* Hf3ZrS7Se (space group Pm), Nb substituting for Hf (site 2 of 3), 1 in 6: r2SCAN+D3(BJ) (remark: doubtful) theoretical maximum bandgap in the neighbourhood of the Fermi energy 0.376 eV
* SrB2C2 (space group I4/mcm, No. 140), gallium substituting for boron (Ga_B), 1 in 16: r2SCAN+D3(BJ)-ATM theoretical maximum bandgap in the neighbourhood of the Fermi energy 0.246 eV, theoretical electronic gap between occupied and empty levels 0.246 eV
* Na2NiFeF7 (space group Imma, No. 74), neutral iron monovacancy (V_Fe), 44-atom cell: HSE06 (remark: not the ground state; doubtful: the run may have ended in a false, metastable or unconverged electronic or spin state) theoretical maximum bandgap in the neighbourhood of the Fermi energy 1.157 eV, theoretical electronic gap between occupied and empty levels 0.000 eV
* BaCoS2O8 (space group C2/m, No. 12), neutral helium at an interstitial site (He_i), 36-atom cell: r2SCANh theoretical maximum bandgap in the neighbourhood of the Fermi energy 3.674 eV, theoretical electronic gap between occupied and empty levels 3.674 eV, net spin magnetisation per cell 9 Bohr magnetons, maximum atom-resolved spin moment 2.703 Bohr magnetons
* Bi3InTe6 (space group Cmc21, No. 36): BEEF-vdW theoretical maximum bandgap in the neighbourhood of the Fermi energy 0.398 eV, theoretical electronic gap between occupied and empty levels 0.398 eV
* Ti3SeO8 (space group P1): ωB97X theoretical maximum bandgap in the neighbourhood of the Fermi energy 8.957 eV, theoretical electronic gap between occupied and empty levels 8.957 eV
* NaAg3HfS4 (space group P-43m, No. 215), mercury substituting for sodium (Hg_Na), 1 in 4: HSE06 theoretical maximum bandgap in the neighbourhood of the Fermi energy 1.279 eV, theoretical electronic gap between occupied and empty levels 0.882 eV, net spin magnetisation per cell 1 Bohr magnetons, maximum atom-resolved spin moment 0.393 Bohr magnetons
* ScGa3Al2N6 (space group P-4m2, No. 115), neutral gallium-on-scandium antisite (Ga_Sc), 48-atom cell: HSE06 theoretical maximum bandgap in the neighbourhood of the Fermi energy 3.771 eV, theoretical electronic gap between occupied and empty levels 3.771 eV
* Ca2HfPbO6 (space group P21/c, No. 14), nitrogen substituting for oxygen (N_O) (site 1 of 3), 1 in 24: DD-RSH-CAM theoretical maximum bandgap in the neighbourhood of the Fermi energy 3.812 eV, theoretical electronic gap between occupied and empty levels 3.812 eV, net spin magnetisation per cell 1 Bohr magnetons, maximum atom-resolved spin moment 0.789 Bohr magnetons
* Ga2Al3P3Sb2 (space group Imm2, No. 44), neutral phosphorus-on-gallium antisite (P_Ga), 30-atom cell: GGA-PBEsol (remark: doubtful: it relaxed to a cell whose proportions differ from the given one's by over 8%) theoretical maximum bandgap in the neighbourhood of the Fermi energy 0.244 eV, theoretical electronic gap between occupied and empty levels 0.244 eV
* M'-YTaO4 (space group P2/c), Sn substituting for Y, 1 in 4: DD-RSH-CAM (remark: doubtful: the run may have ended in a false, metastable or unconverged electronic or spin state) theoretical maximum bandgap in the neighbourhood of the Fermi energy 3.539 eV, theoretical electronic gap between occupied and empty levels 0.000 eV; vs experimental value: YTaO4 (P2/c): optical gap = 5.1 eV (at an unstated temperature, from absorption and luminescence, on a powder)
* Cs2Cd2OSe2 (space group C2/m, No. 12), sulfur substituting for selenium (S_Se), 1 in 8: GGA-PBEsol theoretical maximum bandgap in the neighbourhood of the Fermi energy 1.521 eV, theoretical electronic gap between occupied and empty levels 1.521 eV
* Pb5SSe2Te2 (space group C2/m, No. 12), neutral tellurium monovacancy (V_Te), 30-atom cell: GW (G0W0@r2SCAN) (remark: doubtful) theoretical maximum bandgap in the neighbourhood of the Fermi energy 0.437 eV
* CdSiPAs (space group I212121, No. 24): GGA-PBEsol theoretical maximum bandgap in the neighbourhood of the Fermi energy 1.117 eV, theoretical electronic gap between occupied and empty levels 1.117 eV
* Zn2Mo3O8 (space group P63mc, No. 186), lead substituting for molybdenum (Pb_Mo), 1 in 6: HSEsol+SOC (remark: doubtful: this method may have relaxed the cell to another structure than the given one) theoretical maximum bandgap in the neighbourhood of the Fermi energy 0.637 eV, theoretical electronic gap between occupied and empty levels 0.637 eV; vs experimental value: undoped Zn2Mo3O8 (P63mc): band gap = 1.55 eV (single crystal, photoelectrochemical photocurrent spectrum)
* Cu3PSe4 (space group I-42m, No. 121): HISS theoretical maximum bandgap in the neighbourhood of the Fermi energy 1.860 eV, theoretical electronic gap between occupied and empty levels 1.860 eV; vs experimental value: Cu3PSe4 (Pmn21): band gap = 1.4 eV (powder, 295 K, diffuse reflectance)
* BeGePAs (space group Cc, No. 9), antimony substituting for phosphorus (Sb_P), 1 in 8: DD-RSH-CAM theoretical maximum bandgap in the neighbourhood of the Fermi energy 1.295 eV, theoretical electronic gap between occupied and empty levels 1.295 eV
* elpasolite Cs2NaSbCl6: HSE06 theoretical maximum bandgap in the neighbourhood of the Fermi energy 3.891 eV, theoretical electronic gap between occupied and empty levels 3.891 eV
* SrMg2H6 (space group P4/mmm, No. 123): DD-r2SCANH theoretical maximum bandgap in the neighbourhood of the Fermi energy 5.013 eV, theoretical electronic gap between occupied and empty levels 5.013 eV
* WO3 (space group P-421m, No. 113): HISS theoretical maximum bandgap in the neighbourhood of the Fermi energy 3.143 eV, theoretical electronic gap between occupied and empty levels 3.143 eV; vs experimental value: WO3 (P21/c): band gap = 2.7 eV (indirect)
* scheelite HfGeO4, manganese substituting for hafnium (Mn_Hf), 1 in 4: HSEsol theoretical maximum bandgap in the neighbourhood of the Fermi energy 2.477 eV, theoretical electronic gap between occupied and empty levels 2.477 eV, net spin magnetisation per cell 3 Bohr magnetons, maximum atom-resolved spin moment 2.878 Bohr magnetons
* K5AuO2Te (space group P4/mmm, No. 123), lead substituting for gold (Pb_Au), 1 in 4: HSE06 (remark: doubtful) theoretical maximum bandgap in the neighbourhood of the Fermi energy 1.105 eV
* K4Zr5O12 (space group P-3m1, No. 164), barium substituting for potassium (Ba_K) (site 2 of 2), 1 in 8: mTASK theoretical maximum bandgap in the neighbourhood of the Fermi energy 4.346 eV, theoretical electronic gap between occupied and empty levels 0.000 eV
* KLaTi2O6 (space group C2/m), neutral O vacancy (2-fold site), 30-atom cell: DD-r2SCANH theoretical maximum bandgap in the neighbourhood of the Fermi energy 3.934 eV, theoretical electronic gap between occupied and empty levels 2.679 eV
* Tl2PbZrS4 (space group C2/c, No. 15), neutral hydrogen at an interstitial site (H_i), 32-atom cell: HSE06 theoretical maximum bandgap in the neighbourhood of the Fermi energy 1.468 eV, theoretical electronic gap between occupied and empty levels 0.000 eV
* KTaO3 (space group R-3, No. 148), neutral potassium monovacancy (V_K), 40-atom cell: HSE06 theoretical maximum bandgap in the neighbourhood of the Fermi energy 5.687 eV, theoretical electronic gap between occupied and empty levels 0.158 eV, net spin magnetisation per cell 1 Bohr magnetons, maximum atom-resolved spin moment 0.146 Bohr magnetons; vs experimental value: KTaO3 (Pm-3m): band gap = 3.6 eV (n-type)
* Ge6SSeTe4 (space group P3m1, No. 156): rVV10 theoretical maximum bandgap in the neighbourhood of the Fermi energy 0.511 eV, theoretical electronic gap between occupied and empty levels 0.511 eV
* Cs2CuAuBr6 (space group I4/mmm, No. 139), potassium substituting for cesium (K_Cs), 1 in 8: HISS theoretical maximum bandgap in the neighbourhood of the Fermi energy 2.238 eV, theoretical electronic gap between occupied and empty levels 1.938 eV
* La2ScTaO7 (space group Imma): DD-r2SCANH theoretical maximum bandgap in the neighbourhood of the Fermi energy 5.893 eV, theoretical electronic gap between occupied and empty levels 5.893 eV
* Na2PbMnBr6 (space group R3, No. 146), neutral bromine monovacancy (V_Br) (site 1 of 2), 30-atom cell: DD-PBE0 theoretical maximum bandgap in the neighbourhood of the Fermi energy 2.273 eV, theoretical electronic gap between occupied and empty levels 1.881 eV, net spin magnetisation per cell 14 Bohr magnetons, maximum atom-resolved spin moment 4.655 Bohr magnetons
* stannite Cu2CdGeTe4: TM theoretical maximum bandgap in the neighbourhood of the Fermi energy 0.270 eV, theoretical electronic gap between occupied and empty levels 0.070 eV
* ZnTe (space group F-43m), Pt substituting for Zn, 1 in 16: TASK theoretical maximum bandgap in the neighbourhood of the Fermi energy 1.701 eV, theoretical electronic gap between occupied and empty levels 0.000 eV; vs experimental value: undoped ZnTe (cubic, F-43m): band gap = 2.26 eV (300 K)